At the r2SCAN level, intermetallic Y2Ni2In [Cmmm] shows a plasma energy ħω_p along a of 5.2 eV, a Drude plasma frequency along b of 2.6 eV and a plasma energy along the c axis of 4.8 eV. At the r2SCAN level, CaSb2 [P21/m] shows an ω_p of 2.0 eV, an rms Fermi velocity of 0.51 ×10⁶ m/s, a total DOS at the Fermi level (both spins) of 0.17 per eV per atom, an EPC constant λ of 0.57, an electron-phonon coupling parameter for transport of 0.60 and a phonon energy at which the cumulative transport electron-phonon coupling reaches half its total of 7.0 meV. Experimentally, it has an electron–phonon coupling constant of 0.458 (monoclinic, single crystal, by McMillan's formula, specific heat and Tc). According to r2SCAN, Sc2GeAs [Cmcm] has an ω_p of 2.9 eV, an rms Fermi velocity of 0.45 ×10⁶ m/s, a total DOS at the Fermi level (both spins) of 0.32 per eV per atom, an EPC constant λ of 0.27, an electron-phonon coupling parameter for transport of 0.27 and a phonon energy at which the cumulative transport electron-phonon coupling reaches half its total of 19 meV. At the r2SCAN level, the barium copper antimonide BaCu2Sb2 [P4/nmm] shows an ω_p of 4.5 eV, an rms Fermi velocity of 0.79 ×10⁶ m/s, a total DOS at the Fermi level (both spins) of 0.30 per eV per atom, an EPC constant λ of 0.28, an electron-phonon coupling parameter for transport of 0.32 and a phonon energy at which the cumulative transport electron-phonon coupling reaches half its total of 11 meV.